DFT results

* rutile vanadium(IV) oxide (space group P4<sub>2</sub>/mnm), at a pressure of 5 GPa: HSE12s average volume per atom 9.4 Å^3/atom; vs experiment: VO2 (P42/mnm) at ambient pressure: volume 9.77 Å³/atom (diffraction)
* CuO (space group P3m1): vdW-DF-cx average volume per atom 11.3 Å^3/atom; vs experiment: CuO (C2/c): volume 10.13 Å³/atom (diffraction)
* ordered Mg<sub>0.5</sub>Hg<sub>0.5</sub>Te (space group P3m1), at a pressure of 2 GPa: HSE06 hybrid DFT computed energy band gap 1.14 eV
* Ag4CuIn (space group P3m1): WC (remark: doubtful: it includes the strain energy of another functional's geometry) E<sub>f</sub> 0.09 eV per atom
* KNa2AsO4 (space group I-42m): r2SCAN meta-GGA (remark: doubtful) directional harmonic mean hole mass ⟨1/m<sub>h</sub>*⟩⁻¹ 4.404 mₑ
* InNi<sub>4</sub>Y (space group F-43m): HSE06 hybrid DFT density of states within about 0.2 eV of the Fermi energy 0.494 states/eV per atom, isotropic shear modulus μ (Hill approximation) 53.18 GPa, modulus of elasticity (Hill average) 141.7 GPa, C<sub>11</sub> 197.8 GPa, C<sub>12</sub> 112.2 GPa, C<sub>44</sub> 61.49 GPa
* NiCoFe (space group I4mm): mBEEF average volume per atom 11.0 Å^3/atom
* PdPt<sub>3</sub>Y<sub>4</sub> (space group P4/mmm): DFT (PBEsol) compression modulus 117 GPa